Q: What does GGA-PBE give for the (11-20) surface plane of intermetallic CoAg in P-6m2, no. 187 (8.1 Å thick)?
A: The electronic DOS in a window of about ±0.2 eV centered on the Fermi energy is 1.119 states/eV per atom, the electron spin polarization in an energy window around E$_{F}$ is -64.27 % and the largest single-site spin moment (m$_{max}$) is 1.837 Bohr magnetons.

Q: What does GGA-PBE give for a sheet of tantalum zirconium sulfide (TaZrS$_{4}$) in P2/m, no. 10 (layer number N = 1)?
A: The electronic DOS in a window of about ±0.2 eV centered on the Fermi energy is 0.373 states/eV per atom.

Q: What does GGA-PBEsol give for the (110) surface of MnCoB4 in Pmm2 (9.4 Å film)?
A: The electronic DOS in a window of about ±0.2 eV centered on the Fermi energy is 0.390 states/eV per atom.

Q: What does GGA-PBE give for a (11-20) film of Co1 Ge1 Ni1 Si3 (roughly 8 Å in thickness, outermost Co sites occupied by Pt)?
A: The electronic DOS in a window of about ±0.2 eV centered on the Fermi energy is 0.195 states/eV per atom.

Q: What does BLYP give for Mo in Im-3m?
A: The electronic DOS in a window of about ±0.2 eV centered on the Fermi energy is 0.656 states/eV per atom and the ⟨v$_{F}$⟩ is 7.954 10⁵ m/s.

Q: What does r²SCAN give for the (1 0 0) surface plane of intermetallic PdNi$_{4}$ in C2/m, no. 12 (10.8 Å thick)?
A: The electronic DOS in a window of about ±0.2 eV centered on the Fermi energy is 1.034 states/eV per atom, the electron spin polarization in an energy window around E$_{F}$ is -72.69 % and the largest single-site spin moment (m$_{max}$) is 0.887 Bohr magnetons.

Task: estimate the WC result for the (0 0 1) surface plane of intermetallic AuAl in Pnma, no. 62 (9.4 Å thick).
Answer: electronic DOS in a window of about ±0.2 eV centered on the Fermi energy 0.331 states/eV per atom

Q: What does PBE+D3(BJ) give for a sheet of NbMoWS6 in P1 (2 layers)?
A: The electronic DOS in a window of about ±0.2 eV centered on the Fermi energy is 0.411 states/eV per atom.

Task: estimate the GGA-PBEsol result for the (0 0 1) surface plane of lanthanum nickel silicide (LaNiSi$_{2}$) in Cmcm, no. 63 (4.1 Å thick).
Answer: electronic DOS in a window of about ±0.2 eV centered on the Fermi energy 0.827 states/eV per atom

In the lab, Co (cubic close-packed (fcc), nanocrystalline, Fm-3m) shows an ordered moment of 1.8 μB (film, 21.6 nm, for Co, 300 K, SQUID magnetometry).
Q: What does DFT-LDA give for fcc cobalt?
A: The electronic DOS in a window of about ±0.2 eV centered on the Fermi energy is 1.148 states/eV per atom, the ⟨v$_{F}$⟩ is 3.712 10⁵ m/s, the electron spin polarization in an energy window around E$_{F}$ is -67.18 % and the largest single-site spin moment (m$_{max}$) is 1.622 Bohr magnetons.

Q: What does GGA-PBE give for the (0 0 1) surface plane of intermetallic CoFe in Imma, no. 74 (12.1 Å thick)?
A: The electronic DOS in a window of about ±0.2 eV centered on the Fermi energy is 0.760 states/eV per atom, the electron spin polarization in an energy window around E$_{F}$ is -58.05 % and the largest single-site spin moment (m$_{max}$) is 2.884 Bohr magnetons.

Q: What does GGA-PBEsol give for the (11-20) surface plane of CaGe$_{2}$ (calcium digermanide) in P6$_{3}$mc, no. 186 (4.0 Å thick)?
A: The electronic DOS in a window of about ±0.2 eV centered on the Fermi energy is 0.326 states/eV per atom.

Q: What does GGA-PBEsol give for the (0001) surface of LaAu3 in P63/mmc (4.7 Å film) (remark: doubtful)?
A: The electronic DOS in a window of about ±0.2 eV centered on the Fermi energy is 0.416 states/eV per atom.

Q: What does r²SCAN give for intermetallic VMoNi$_{4}$ in C2/m, no. 12?
A: The electronic DOS in a window of about ±0.2 eV centered on the Fermi energy is 0.736 states/eV per atom.

Task: estimate the GGA-PBEsol result for the (11-20) surface plane of iron cobalt silicide (FeCoSi$_{4}$) in R-3m, no. 166 (5.7 Å thick) (remark: doubtful).
Answer: electronic DOS in a window of about ±0.2 eV centered on the Fermi energy 0.544 states/eV per atom

Q: What does GGA-PBEsol give for the (0 0 1) surface plane of bcc iron (8.5 Å thick)?
A: The electronic DOS in a window of about ±0.2 eV centered on the Fermi energy is 1.165 states/eV per atom, the electron spin polarization in an energy window around E$_{F}$ is -43.07 % and the largest single-site spin moment (m$_{max}$) is 2.959 Bohr magnetons.

Q: What does DFT-LDA give for a sheet of niobium tungsten sulfide (NbW$_{2}$S$_{6}$) in Cm, no. 8 (2L)?
A: The electronic DOS in a window of about ±0.2 eV centered on the Fermi energy is 0.348 states/eV per atom.

Task: estimate the GGA-PBEsol result for the (1 1 1) surface plane of Cu3Au-type MnPt$_{3}$ (11.3 Å thick).
Answer: electronic DOS in a window of about ±0.2 eV centered on the Fermi energy 0.925 states/eV per atom, electron spin polarization in an energy window around E$_{F}$ 7.29 % and largest single-site spin moment (m$_{max}$) 3.963 Bohr magnetons

Task: estimate the GGA-PBEsol result for the (0 0 1) surface plane of C1 N2 Nb2 Ta1 in Immm, no. 71 (18.7 Å thick).
Answer: electronic DOS in a window of about ±0.2 eV centered on the Fermi energy 0.430 states/eV per atom

Task: estimate the GGA-PBEsol result for the (110) surface of Hf3AlN in Cmcm (12.6 Å film).
Answer: electronic DOS in a window of about ±0.2 eV centered on the Fermi energy 0.747 states/eV per atom

Q: What does r²SCAN give for the (0001) surface plane of dhcp aluminum (7.1 Å thick)?
A: The electronic DOS in a window of about ±0.2 eV centered on the Fermi energy is 0.328 states/eV per atom.

Task: estimate the DFT-LDA result for a sheet of 1T-titanium diselenide (layer number N = 1).
Answer: electronic DOS in a window of about ±0.2 eV centered on the Fermi energy 0.322 states/eV per atom

Task: estimate the DFT-LDA result for the (100) surface of IrO2 in P42/mnm (9.1 Å film).
Answer: electronic DOS in a window of about ±0.2 eV centered on the Fermi energy 0.746 states/eV per atom

Q: What does GGA-PBEsol give for zirconium tungsten telluride (ZrWTe$_{8}$) in P422, no. 89?
A: The electronic DOS in a window of about ±0.2 eV centered on the Fermi energy is 0.278 states/eV per atom.